First-principles data

Calculations on monoclinic Ag3Pd2Sn [C2] (at 10 GPa) with r2SCAN yield a lattice constant a of 8.509 Å, a lattice constant b of 4.978 Å, a lattice constant c of 5.447 Å, a density of 11.37 g/cm³, a mean distance to the nearest neighbour of 2.757 Å and a shortest distance from Pd to its first shell of neighbours of 2.748 Å.

With HSE06, we obtain for trigonal GeC [P3m1] (at 6 GPa) a lattice constant a of 3.192 Å, a lattice constant c of 36.56 Å, a density of 6.101 g/cm³, a mean distance to the nearest neighbour of 1.955 Å, a shortest distance from Ge to its first shell of neighbours of 1.955 Å and a longest distance from Ge to its first shell of neighbours of 1.964 Å.

Calculations on monoclinic C8H8N4O2 [P2_1/c] (at 0.5 GPa) with HSE06+D3 yield a lattice constant a of 6.547 Å, a lattice constant b of 3.889 Å, a lattice constant c of 15.16 Å, a density of 1.681 g/cm³, a mean distance to the nearest neighbour of 1.135 Å and a shortest distance from H to its first shell of neighbours of 1.006 Å.

Calculations on orthorhombic Sn5Pb3Si2 [Imm2] (-3% isotropic strain within the (010) plane) with r2SCAN yield a lattice constant a of 4.385 Å, a lattice constant b of 4.684 Å, a lattice constant c of 31.71 Å, a density of 6.482 g/cm³, a mean distance to the nearest neighbour of 2.720 Å and a shortest distance from Si to its first shell of neighbours of 2.624 Å.

With r2SCAN, we obtain for monoclinic Ni3Sn4 [C2/m] a lattice constant a of 12.18 Å, a lattice constant b of 4.059 Å, a lattice constant c of 5.203 Å, a density of 8.708 g/cm³, a mean distance to the nearest neighbour of 2.585 Å and a β of the conventional cell of 105.1 °. Measurements on Ni3Sn4 (C2/m) find a = 12.214, b = 4.06, c = 5.219 Å (diffraction, on the paper's own axes) and a density of 8.65 g/cm³ (298 K).

Calculations on monoclinic B2Br3I3 [Pm] (at 8 GPa) with HSE06+D3 yield a lattice constant a of 6.051 Å, a lattice constant b of 6.083 Å, a lattice constant c of 6.152 Å, a density of 5.404 g/cm³, a mean distance to the nearest neighbour of 1.952 Å and a shortest distance from I to its first shell of neighbours of 2.067 Å.

With PBEsol, we obtain for CrPd4Au3 [I4/mmm] (spins ferromagnetic) a lattice constant a of 3.984 Å, a lattice constant c of 15.39 Å, a density of 14.52 g/cm³ and a mean distance to the nearest neighbour of 2.743 Å.

Calculations on tetragonal CrMnPt6 [P4/mmm] (+2% isotropic strain within the (110) plane) with r2SCAN yield a lattice constant a of 3.918 Å, a lattice constant c of 7.956 Å, a density of 17.38 g/cm³, a mean distance to the nearest neighbour of 2.721 Å, a shortest distance from Pt to its first shell of neighbours of 2.721 Å and a longest distance from Pt to its first shell of neighbours of 2.819 Å.

With PBEsol, we obtain for tetragonal VHfS4 [I-4] (in the ferromagnetic phase) a lattice constant a of 5.377 Å, a lattice constant c of 10.05 Å, a density of 4.087 g/cm³ and a mean distance to the nearest neighbour of 2.226 Å.

With r2SCAN, we obtain for orthorhombic ScTaC2 [Pmmn] (uniaxially strained by -1% along [100]) a lattice constant a of 3.171 Å, a lattice constant b of 4.534 Å, a lattice constant c of 6.492 Å, a density of 8.892 g/cm³, a mean distance to the nearest neighbour of 2.216 Å and a shortest distance from Sc to its first shell of neighbours of 2.271 Å.

With r2SCAN, we obtain for orthorhombic LaTiNO2 [I2_12_12_1] a lattice constant a of 5.615 Å, a lattice constant b of 5.631 Å, a lattice constant c of 7.784 Å, a density of 6.282 g/cm³, a mean distance to the nearest neighbour of 2.079 Å and a shortest distance from N to its first shell of neighbours of 1.933 Å.

Calculations on rhombohedral Nb2PtCo3 [R-3m] (uniaxially strained by +1% along [1-100]) with r2SCAN yield a lattice constant a of 4.806 Å, a lattice constant c of 12.22 Å, a density of 11.44 g/cm³, a mean distance to the nearest neighbour of 2.532 Å, a shortest distance from Nb to its first shell of neighbours of 2.782 Å and a longest distance from Nb to its first shell of neighbours of 3.039 Å.